Calculated properties

When Cl₄Ge₂H₂ (P2₁/c) is calculated with r2SCAN+D3(BJ), the cell volume per atom is 23.5 Å³/atom.
When N₂ScTi (P4/mmm) is calculated with PBEsol, the cell volume per atom is 10.2 Å³/atom.
We ran vdW-DF2 on Al₆IrY (P4/mmm) and found that its cell volume per atom is 20.1 Å³/atom.
When AuGaSeTe (P4mm) is calculated with TPSS, the cell volume per atom is 22.6 Å³/atom.
We ran r2SCAN on Sb3Se3O (P63/m) and found that its cell volume per atom is 26.6 Å³/atom.
When InAl4AsPSb3 (Cm) is calculated with r2SCAN, the cell volume per atom is 27.0 Å³/atom.
We ran BEEF-vdW on AlNbO₆Pb₂ (Fm-3m) and found that its cell volume per atom is 12.5 Å³/atom.
We ran r2SCAN+rVV10 on MoNb₃Ru₂ (P4/mmm) and found that its cell volume per atom is 16.0 Å³/atom.
We ran BLYP on TaWB (P4/mbm) and found that its cell volume per atom is 13.5 Å³/atom.
When ordered CaAl₁.₅Ga₀.₅Se₄ (Pm) is calculated with HSE06, the cell volume per atom is 25.4 Å³/atom.
When La₂O₂Ta₂TiZn (P-4m2) is calculated with r2SCAN, the cell volume per atom is 21.3 Å³/atom.
As measured, GeO2 (P42/mnm) has a volume of 9.21 Å³/atom (diffraction). We ran HSE06 on α-PbO2-type GeO₂ and found that its cell volume per atom is 9.1 Å³/atom.